Crystal; Symmetry; Case; Theory; Theoretical Eg [eV]; experimental value
WMoS4; P-6m2; +1.5% biaxial strain in the (0001) plane; HSEsol; 1.18; unstrained WMoS4 (alloy, P63/mmc): band gap = 1.4 eV (photoluminescence at ambient conditions)